DFT results

Formula	Space group	System	Theory	Result	experiment
SrLaMgNbO₆	Pc	-	hybrid DFT (HSE06)	frequency of the highest optical mode at Γ calculated with the HSE06 hybrid functional, neglecting LO–TO splitting 776 cm-1; HSE06 IIR of the most intense line 1216 km/mol per formula unit; volume-normalized sum of all IR mode intensities calculated with HSE06 81.90 km/mol per Å³; fraction of the total IR intensity in the strongest line (HSE06) 12 %; HSE06 frequency of the most intense IR mode 323 cm-1	-
LiMgH₃	R3c	-	hybrid DFT (HSE06)	frequency of the highest optical mode at Γ calculated with the HSE06 hybrid functional, neglecting LO–TO splitting 1423 cm-1; HSE06 IIR of the most intense line 2135 km/mol per formula unit; volume-normalized sum of all IR mode intensities calculated with HSE06 187.83 km/mol per Å³; fraction of the total IR intensity in the strongest line (HSE06) 24 %	-
MgZr(BO3)2	R-3	-	hybrid DFT (HSE06)	frequency of the highest optical mode at Γ calculated with the HSE06 hybrid functional, neglecting LO–TO splitting 1258 cm-1; Raman scattering efficiency of the strongest peak above 50 cm⁻¹ (HSE06) 39.0 10⁻⁹ per cm and steradian; total Raman dS/dΩ (HSE06, non-LO modes with ω > 50 cm⁻¹) 152.2 10⁻⁹ per cm and steradian; fraction of the total integrated Raman intensity in the strongest peak (HSE06) 26 %	-
Tl₃P₁₁	Pbcn	window: 150 450	hybrid DFT (HSE06)	frequency of the highest optical mode at Γ calculated with the HSE06 hybrid functional, neglecting LO–TO splitting 458 cm-1	-
Rb₂SnO₂	P2₁2₁2₁	-	HSE06+D3	frequency of the highest optical mode at Γ calculated with the HSE06 hybrid functional, neglecting LO–TO splitting 640 cm-1; fraction of the total IR intensity in the strongest line (HSE06) 27 %; HSE06 IIR of the most intense line 595 km/mol per formula unit; volume-normalized sum of all IR mode intensities calculated with HSE06 19.12 km/mol per Å³	-
Cd₂Mn₃O₈	C2/m	-	hybrid DFT (HSE06)	frequency of the highest optical mode at Γ calculated with the HSE06 hybrid functional, neglecting LO–TO splitting 706 cm-1; HSE06 IIR of the most intense line 2306 km/mol per formula unit; volume-normalized sum of all IR mode intensities calculated with HSE06 82.94 km/mol per Å³; fraction of the total IR intensity in the strongest line (HSE06) 19 %	-
tetraphosphorus triselenide	Pnma	-	HSE06+D3	frequency of the highest optical mode at Γ calculated with the HSE06 hybrid functional, neglecting LO–TO splitting 518 cm-1; fraction of the total IR intensity in the strongest line (HSE06) 28 %; HSE06 IIR of the most intense line 62 km/mol per formula unit; volume-normalized sum of all IR mode intensities calculated with HSE06 1.28 km/mol per Å³	-
CsSm₂CuS₄	Cmcm	-	hybrid DFT (HSE06)	frequency of the highest optical mode at Γ calculated with the HSE06 hybrid functional, neglecting LO–TO splitting 317 cm-1; Raman scattering efficiency of the strongest peak above 50 cm⁻¹ (HSE06) 218.1 10⁻⁹ per cm and steradian; total Raman dS/dΩ (HSE06, non-LO modes with ω > 50 cm⁻¹) 960.1 10⁻⁹ per cm and steradian; fraction of the total integrated Raman intensity in the strongest peak (HSE06) 23 %	-
spinel MnFe2O4	Fd-3m	-	hybrid DFT (HSE06)	frequency of the highest optical mode at Γ calculated with the HSE06 hybrid functional, neglecting LO–TO splitting 649 cm-1; HSE06 IIR of the most intense line 4170 km/mol per formula unit; volume-normalized sum of all IR mode intensities calculated with HSE06 74.28 km/mol per Å³; fraction of the total IR intensity in the strongest line (HSE06) 73 %; HSE06 frequency of the most intense IR mode 289 cm-1	MnFe2O4 (Fd-3m): highest zone-centre phonon = 609 cm⁻¹ (nanostructure, 6 nm, Raman)
Cu₃Mo₂O₈(OH)₂	P-1	-	hybrid DFT (HSE06)	frequency of the highest optical mode at Γ calculated with the HSE06 hybrid functional, neglecting LO–TO splitting 3723 cm-1; HSE06 IIR of the most intense line 3111 km/mol per formula unit; volume-normalized sum of all IR mode intensities calculated with HSE06 50.41 km/mol per Å³; fraction of the total IR intensity in the strongest line (HSE06) 28 %; HSE06 frequency of the most intense IR mode 809 cm-1	-
pseudobrookite-type iron dititanate	-	-	hybrid DFT (HSE06)	frequency of the highest optical mode at Γ calculated with the HSE06 hybrid functional, neglecting LO–TO splitting 778 cm-1; Raman scattering efficiency of the strongest peak above 50 cm⁻¹ (HSE06) 1919.6 10⁻⁹ per cm and steradian; total Raman dS/dΩ (HSE06, non-LO modes with ω > 50 cm⁻¹) 4954.0 10⁻⁹ per cm and steradian; fraction of the total integrated Raman intensity in the strongest peak (HSE06) 39 %; position of the strongest Raman peak (HSE06) 778 cm-1	-
CrTi₂O₅	P-1	-	hybrid DFT (HSE06)	frequency of the highest optical mode at Γ calculated with the HSE06 hybrid functional, neglecting LO–TO splitting 788 cm-1; Raman scattering efficiency of the strongest peak above 50 cm⁻¹ (HSE06) 1839.6 10⁻⁹ per cm and steradian; total Raman dS/dΩ (HSE06, non-LO modes with ω > 50 cm⁻¹) 6106.8 10⁻⁹ per cm and steradian; fraction of the total integrated Raman intensity in the strongest peak (HSE06) 30 %; position of the strongest Raman peak (HSE06) 788 cm-1	-
AgMg₂InS₄	Cm	-	hybrid DFT (HSE06)	frequency of the highest optical mode at Γ calculated with the HSE06 hybrid functional, neglecting LO–TO splitting 377 cm-1; HSE06 IIR of the most intense line 447 km/mol per formula unit; volume-normalized sum of all IR mode intensities calculated with HSE06 13.62 km/mol per Å³; fraction of the total IR intensity in the strongest line (HSE06) 17 %; HSE06 frequency of the most intense IR mode 280 cm-1	-
sarcopside-type nickel phosphate	P2₁/c	-	hybrid DFT (HSE06)	frequency of the highest optical mode at Γ calculated with the HSE06 hybrid functional, neglecting LO–TO splitting 1155 cm-1; Raman scattering efficiency of the strongest peak above 50 cm⁻¹ (HSE06) 45.0 10⁻⁹ per cm and steradian; total Raman dS/dΩ (HSE06, non-LO modes with ω > 50 cm⁻¹) 134.7 10⁻⁹ per cm and steradian; fraction of the total integrated Raman intensity in the strongest peak (HSE06) 33 %; position of the strongest Raman peak (HSE06) 981 cm-1	-
VSiO₄	I4₁/amd	-	hybrid DFT (HSE06)	frequency of the highest optical mode at Γ calculated with the HSE06 hybrid functional, neglecting LO–TO splitting 1112 cm-1; Raman scattering efficiency of the strongest peak above 50 cm⁻¹ (HSE06) 177.5 10⁻⁹ per cm and steradian; total Raman dS/dΩ (HSE06, non-LO modes with ω > 50 cm⁻¹) 873.2 10⁻⁹ per cm and steradian; fraction of the total integrated Raman intensity in the strongest peak (HSE06) 20 %	-
germanium diselenide	Ibam	-	HSE06+D3	frequency of the highest optical mode at Γ calculated with the HSE06 hybrid functional, neglecting LO–TO splitting 343 cm-1; fraction of the total IR intensity in the strongest line (HSE06) 78 %; HSE06 IIR of the most intense line 379 km/mol per formula unit; volume-normalized sum of all IR mode intensities calculated with HSE06 5.88 km/mol per Å³; HSE06 frequency of the most intense IR mode 257 cm-1	-